In the lab, unstrained SiO2 (quartz (low, below 573 C), P3121) shows a = 4.913, c = 5.404 Å. In the lab, unstrained SiO2 (β-quartz (low-temperature, trigonal), P3121) shows a density of 2.65 g/cm³ (298 K).
Q: What does DFT-PBEsol give for alpha-quartz SiO₂ (+0.5% (0001) biaxial strain)?
A: The a-axis lattice constant is 4.973 Å, the unit-cell edge length c is 5.437 Å, the theoretical density is 2.570 g/cc, the average nearest-neighbour interatomic distance is 1.621 Å, the shortest bond length from Si to its first coordination sphere is 1.621 Å and the maximum distance from Si to its first-shell neighbors is 1.624 Å.

Q: What does DFT-PBE give for Ba3ZrTi2O9 in Amm2 (-2% uniaxial strain along [100])?
A: The a-axis lattice constant is 4.019 Å, the cell parameter along the b axis is 17.64 Å, the unit-cell edge length c is 5.915 Å, the theoretical density is 5.885 g/cc, the average nearest-neighbour interatomic distance is 2.114 Å and the shortest bond length from Zr to its first coordination sphere is 2.027 Å.

Task: estimate the DFT-PBEsol result for monoclinic TiSi₂O₆ in C2, No. 5 (-0.8% (001) biaxial strain).
Answer: a-axis lattice constant 9.331 Å, cell parameter along the b axis 4.904 Å, unit-cell edge length c 5.673 Å, theoretical density 2.560 g/cc, average nearest-neighbour interatomic distance 1.654 Å and shortest bond length from Ti to its first coordination sphere 1.805 Å

Task: estimate the DFT-PBEsol result for monoclinic ordered Cd₀.₅Zn₀.₅S in Pm, No. 6 (-0.75% (001) biaxial strain).
Answer: a-axis lattice constant 6.808 Å, cell parameter along the b axis 3.910 Å, unit-cell edge length c 13.24 Å, theoretical density 4.625 g/cc, average nearest-neighbour interatomic distance 2.375 Å and shortest bond length from Cd to its first coordination sphere 2.465 Å

Task: estimate the DFT-PBE result for hexagonal LiHo₄Fe₄Cu₃ in P6₃mc, No. 186.
Answer: a-axis lattice constant 8.425 Å and unit-cell edge length c 7.016 Å

Task: estimate the DFT-PBE result for orthorhombic Ho₂Co₂In in Pbam, No. 55.
Answer: a-axis lattice constant 7.091 Å, cell parameter along the b axis 7.115 Å and unit-cell edge length c 3.905 Å

Task: estimate the DFT-PBEsol result for monoclinic ordered In₀.₂₅Al₀.₇₅N in Cm, No. 8 (+1% uniaxial strain parallel to [001]).
Answer: a-axis lattice constant 11.79 Å, cell parameter along the b axis 3.197 Å, unit-cell edge length c 5.630 Å, theoretical density 4.472 g/cc, average nearest-neighbour interatomic distance 1.923 Å and shortest bond length from N to its first coordination sphere 1.863 Å

In experiments on Bi2Te3 (R-3m), a = 4.386 Å (tetradymite type) and the density is 7.73 g/cm³ (298 K).
Q: What does PBE+D3(BJ) give for rhombohedral Bi₂Te₃ in R3̄m, No. 166?
A: The a-axis lattice constant is 4.387 Å, the unit-cell edge length c is 30.26 Å, the theoretical density is 7.908 g/cc and the average nearest-neighbour interatomic distance is 3.104 Å.

Q: What does DFT-PBE give for rhombohedral ordered ZnSn₀.₅Ge₀.₅O₃ in R3, No. 146 (-1.5% (0001) biaxial strain)?
A: The a-axis lattice constant is 5.144 Å, the unit-cell edge length c is 13.95 Å, the theoretical density is 6.516 g/cc, the average nearest-neighbour interatomic distance is 1.954 Å, the shortest bond length from Zn to its first coordination sphere is 1.989 Å and the maximum distance from Zn to its first-shell neighbors is 2.006 Å.

Q: What does DFT-PBEsol give for trigonal GeSi₃C₃Sn in P3m1, No. 156 (-0.5% uniaxial strain parallel to [11̄00])?
A: The a-axis lattice constant is 3.340 Å, the theoretical density is 4.657 g/cc, the average nearest-neighbour interatomic distance is 1.962 Å and the maximum distance from Ge to its first-shell neighbors is 2.290 Å.

Experimentally, BaAg2SnSe4 (I222) has a = 7.115, b = 7.499, c = 8.338 Å (298 K, diffraction, on the paper's own axes). Experimentally, unstrained BaAg2SnSe4 (orthorhombic, I222) has a density of 5.88 g/cm³ (calculated from X-ray cell).
Q: What does DFT-PBE give for orthorhombic BaAg₂SnSe₄ in I222, No. 23 (-1.5% uniaxial strain parallel to [001])?
A: The a-axis lattice constant is 7.158 Å, the cell parameter along the b axis is 7.769 Å, the unit-cell edge length c is 8.442 Å, the theoretical density is 5.572 g/cc, the average nearest-neighbour interatomic distance is 2.676 Å and the shortest bond length from Ag to its first coordination sphere is 2.566 Å.

Q: What does DFT-PBEsol give for orthorhombic Ta₃CN₂ in Imm2, No. 44?
A: The a-axis lattice constant is 5.820 Å, the cell parameter along the b axis is 9.008 Å, the unit-cell edge length c is 5.258 Å, the theoretical density is 14.05 g/cc, the average nearest-neighbour interatomic distance is 2.086 Å and the shortest bond length from C to its first coordination sphere is 2.067 Å.

Task: estimate the DFT-PBEsol result for orthorhombic Mo₂RhPt in Pmm2, No. 25.
Answer: a-axis lattice constant 2.771 Å, cell parameter along the b axis 4.422 Å, unit-cell edge length c 4.782 Å, theoretical density 13.88 g/cc, average nearest-neighbour interatomic distance 2.724 Å and shortest bond length from Mo to its first coordination sphere 2.720 Å

In the lab, unstrained HfO2 (phase not stated) shows a density of 10.2 g/cm³.
Q: What does DFT-PBE give for tetragonal HfO₂ in P4₂/nmc, No. 137 (+2% (001) biaxial strain)?
A: The a-axis lattice constant is 3.675 Å, the unit-cell edge length c is 5.204 Å, the theoretical density is 9.948 g/cc, the average nearest-neighbour interatomic distance is 2.094 Å, the shortest bond length from O to its first coordination sphere is 2.094 Å and the maximum distance from O to its first-shell neighbors is 2.094 Å.

In the lab, K2PtCl6 (Fm-3m) shows a = 9.73 Å (K2PtCl6 type) and a density of 3.5 g/cm³ (cubic, 298 K).
Q: What does DFT-PBEsol give for antifluorite K2PtCl6 in Fm-3m?
A: The a-axis lattice constant is 9.712 Å, the theoretical density is 3.524 g/cc and the average nearest-neighbour interatomic distance is 2.564 Å.

Task: estimate the PBE+D3(BJ) result for hexagonal ordered W₀.₅Mo₀.₅SeTe in P6̄m2, No. 187 (-2.25% (0001) biaxial strain).
Answer: a-axis lattice constant 3.311 Å, unit-cell edge length c 13.34 Å, theoretical density 9.086 g/cc, average nearest-neighbour interatomic distance 2.618 Å, shortest bond length from W to its first coordination sphere 2.700 Å and maximum distance from W to its first-shell neighbors 2.700 Å

Q: What does DFT-r2SCAN give for orthorhombic WHfSi₂O₈ in Imm2, No. 44 (+2% (001) biaxial strain)?
A: The a-axis lattice constant is 6.348 Å, the cell parameter along the b axis is 6.368 Å, the unit-cell edge length c is 5.971 Å, the theoretical density is 7.519 g/cc, the average nearest-neighbour interatomic distance is 1.806 Å and the shortest bond length from Hf to its first coordination sphere is 2.020 Å.

Q: What does DFT-PBEsol give for orthorhombic TiPtSi₂ in Pmmm, No. 47?
A: The a-axis lattice constant is 3.478 Å, the cell parameter along the b axis is 3.864 Å, the unit-cell edge length c is 4.144 Å, the theoretical density is 8.919 g/cc and the average nearest-neighbour interatomic distance is 2.599 Å.

Q: What does DFT-r2SCAN give for RuCoSi4 in R-3m?
A: The a-axis lattice constant is 3.716 Å, the unit-cell edge length c is 20.56 Å, the theoretical density is 5.517 g/cc, the average nearest-neighbour interatomic distance is 2.304 Å, the shortest bond length from Co to its first coordination sphere is 2.248 Å and the maximum distance from Co to its first-shell neighbors is 2.316 Å.

Task: estimate the DFT-PBEsol result for CoNiGeSi in Pmm2 (-2.25% uniaxial strain along [100]).
Answer: a-axis lattice constant 2.864 Å, cell parameter along the b axis 3.418 Å, unit-cell edge length c 14.41 Å, theoretical density 7.710 g/cc, average nearest-neighbour interatomic distance 2.345 Å and shortest bond length from Ge to its first coordination sphere 2.379 Å

Q: What does DFT-r2SCAN give for orthorhombic Ba₂TiSnO₆ in Pmm2, No. 25?
A: The a-axis lattice constant is 4.068 Å, the cell parameter along the b axis is 8.096 Å, the unit-cell edge length c is 4.121 Å, the theoretical density is 6.573 g/cc, the average nearest-neighbour interatomic distance is 2.140 Å and the shortest bond length from Ti to its first coordination sphere is 1.841 Å.

Task: estimate the PBE+U result for rhombohedral Rb₂Pd₃MnO₆ in R3̄m, No. 166.
Answer: a-axis lattice constant 6.089 Å and unit-cell edge length c 19.67 Å

When Sr3Ti2O7 (I4/mmm) is measured, a = 3.9, c = 20.4 Å (Ruddlesden-Popper).
Q: What does DFT-PBE give for Ruddlesden–Popper Sr3Ti2O7 in I4/mmm?
A: The a-axis lattice constant is 3.938 Å, the unit-cell edge length c is 20.50 Å, the theoretical density is 4.916 g/cc and the average nearest-neighbour interatomic distance is 2.128 Å.

Q: What does PBE+D3(BJ) give for trigonal TiSnSe₄ in P3m1, No. 156?
A: The a-axis lattice constant is 3.676 Å, the unit-cell edge length c is 12.06 Å, the theoretical density is 5.674 g/cc, the average nearest-neighbour interatomic distance is 2.636 Å, the shortest bond length from Se to its first coordination sphere is 2.582 Å and the maximum distance from Se to its first-shell neighbors is 2.689 Å.

Task: estimate the PBE+D3(BJ) result for monoclinic ordered SbAsSe₁.₅Te₁.₅ in Pm, No. 6.
Answer: a-axis lattice constant 11.47 Å, cell parameter along the b axis 3.984 Å, unit-cell edge length c 12.08 Å, theoretical density 6.096 g/cc, average nearest-neighbour interatomic distance 2.677 Å and β (conventional cell) 90.81 degrees

Task: estimate the DFT-PBE result for monoclinic YSc₆AlN₈ in C2/m, No. 12 (-0.8% uniaxial strain parallel to [001]).
Answer: a-axis lattice constant 10.12 Å, cell parameter along the b axis 4.574 Å, unit-cell edge length c 8.907 Å, theoretical density 4.460 g/cc, average nearest-neighbour interatomic distance 2.175 Å and shortest bond length from Sc to its first coordination sphere 2.161 Å

In the lab, MoN (P63mc) shows a = 5.725, c = 5.608 Å (hexagonal, superstructure cell with doubled axes). In the lab, MoN (hexagonal) shows a density of 9.2 g/cm³ (298 K).
Task: estimate the DFT (LDA) result for delta-MoN in P63mc.
Answer: a-axis lattice constant 5.660 Å, unit-cell edge length c 5.597 Å, theoretical density 9.406 g/cc and average nearest-neighbour interatomic distance 2.124 Å

Q: What does PBE+D3(BJ) give for SbNbC2 in P63mc (at 1 GPa)?
A: The a-axis lattice constant is 3.379 Å, the unit-cell edge length c is 14.19 Å, the theoretical density is 5.649 g/cc, the average nearest-neighbour interatomic distance is 2.089 Å and the average of the 3 shortest interatomic distances from the Sb site is 2.211 Å.

Experimentally, unstrained In2O3 (D5_3, Ia-3) has a density of 7.179 g/cm³.
Q: What does DFT-r2SCAN give for monoclinic In₂O₃ in C2/m, No. 12 (-1% (100) biaxial strain)?
A: The a-axis lattice constant is 12.25 Å, the cell parameter along the b axis is 3.280 Å, the unit-cell edge length c is 6.807 Å, the theoretical density is 7.023 g/cc, the average nearest-neighbour interatomic distance is 2.085 Å and the shortest bond length from In to its first coordination sphere is 2.067 Å.

Task: estimate the DFT-PBE result for triclinic ordered YGaAl₀.₅In₀.₅N₃ in P1, No. 1 (ordered, space group P1, 71% unlike pairs).
Answer: a-axis lattice constant 5.377 Å, cell parameter along the b axis 6.004 Å, unit-cell edge length c 6.020 Å, theoretical density 5.341 g/cc and average nearest-neighbour interatomic distance 2.008 Å

In experiments on FeSe (P63/mmc), a = 3.636, c = 5.946 Å (diffraction) and the density is 6.7 g/cm³ (hexagonal, 298 K).
Q: What does rev-vdW-DF2 give for FeSe in P63/mmc?
A: The a-axis lattice constant is 3.775 Å, the unit-cell edge length c is 4.965 Å, the theoretical density is 7.308 g/cc, the average nearest-neighbour interatomic distance is 2.495 Å and the smallest separation between any iron atom and another atom is 2.483 Å.

Q: What does DFT-PBE give for trigonal PbCd₂ZnSe₄ in P3m1, No. 156 (under 4.5 GPa)?
A: The a-axis lattice constant is 4.148 Å, the unit-cell edge length c is 14.86 Å, the theoretical density is 6.099 g/cc, the average nearest-neighbour interatomic distance is 2.573 Å, the shortest bond length from Zn to its first coordination sphere is 2.455 Å and the maximum distance from Zn to its first-shell neighbors is 2.476 Å.